[HSE06 hybrid DFT] AgHgSI in P2221: calculated band gap = 1.46 eV
[GW (G₀W₀@r2SCAN)] SmZnPO in R-3m (remark: 4f levels left out): calculated band gap = 2.28 eV
[r2SCAN+rVV10] CsLiHg2S3 in Pmm2: calculated band gap = 1.17 eV
[r2SCAN meta-GGA] Ba2InO3Br in P63/mmc: calculated band gap = 2.59 eV
[HSE06 hybrid DFT] Cs4BiZnCl3 in P3m1: calculated band gap = 0.00 eV
[HSE06 hybrid DFT] Li3BeTeBr3 in P3m1: calculated band gap = 3.97 eV
[r2SCAN+U] BaCo2O4 in C2: calculated band gap = 1.40 eV
[evGW0] LiH7S4O16 in P-1: calculated band gap = 10.41 eV
[HSE06 hybrid DFT] Tl4ZrO4 in P42/m: calculated band gap = 2.11 eV
[HSE06 hybrid DFT] AgAl2Cl7 in C2: calculated band gap = 5.02 eV
[r2SCAN meta-GGA] CuSiO3 in Pmma: calculated band gap = 2.01 eV [observed: CuSiO3 (dehydrated dioptase, R-3): band gap 3.52 eV (powder, 300 K, UV-VIS reflectance)]
[DD-r2SCANH with spin-orbit coupling] CsRaF3 in R3c: calculated band gap = 9.53 eV
[r2SCAN meta-GGA] NaBF4 in P212121: calculated band gap = 9.06 eV
[r2SCAN+U] Ca2Ni3F12 in R-3: calculated band gap = 1.39 eV
[DD-r2SCANH with spin-orbit coupling] mercuric chloride in Pnma: calculated band gap = 5.29 eV [observed: band gap 4.4 eV]
[r2SCAN+U] Ca5MnO6 in C2/m: calculated band gap = 3.46 eV
[HSEsol] Li2MgGeSe4 in I-4: calculated band gap = 3.03 eV
[r2SCAN+rVV10] Na5CrBr8 in Cmmm: calculated band gap = 2.44 eV
[r2SCAN+rVV10] Ca3U2O9 in C2/c: calculated band gap = 2.02 eV
[HSE06 hybrid DFT] lithium metavanadate in Cmce: calculated band gap = 4.60 eV [observed: LiVO3 (C2/c): band gap 3.1 eV (powder, 295 K, diffuse reflectance)]
[r2SCAN+U] FeO(OH) in Cm: calculated band gap = 2.04 eV
[DD-r2SCANH with spin-orbit coupling] Ba2SrCl6 in P-3m1: calculated band gap = 8.48 eV
[HSE06 hybrid DFT] Rb2CuVS4 in Fddd: calculated band gap = 1.92 eV
[HSE06 hybrid DFT] Rb2AgVS4 in Fddd: calculated band gap = 2.03 eV
[HSE06 hybrid DFT] Li4Ca3Si2N6 in C2/m: calculated band gap = 3.79 eV
[HSE06 hybrid DFT] BaSr5O6 in P4/mmm: calculated band gap = 3.62 eV
[r2SCAN+rVV10] RbRuBrF5 in P-1: calculated band gap = 1.50 eV
[HSE06 hybrid DFT] boron phosphide in I-43d: calculated band gap = 1.07 eV [observed: BP (adamantine, F-43m): band gap 2.0 eV (300 K)]
[HSE06 hybrid DFT] Cs2AuInBr6 in Fm-3m: calculated band gap = 0.00 eV
[r2SCAN+rVV10] RbReN3Cl5 in I4/mmm: calculated band gap = 0.78 eV
[r2SCAN meta-GGA] CsPtSn4 in I4/mcm: calculated band gap = 0.00 eV
[r2SCAN+U] Pb2MnF6 in I4/mmm: calculated band gap = 2.17 eV